- lacunar spinel GaV₄S₈ [No. 216]: vdW-DF2 V spin moment 1.12 μ_B; vs measured: GaV4S8 (R3m): ordered moment = 0.3 μB (for V, the larger of two sites' moments, at 1.5 K, by neutron diffraction, on a powder)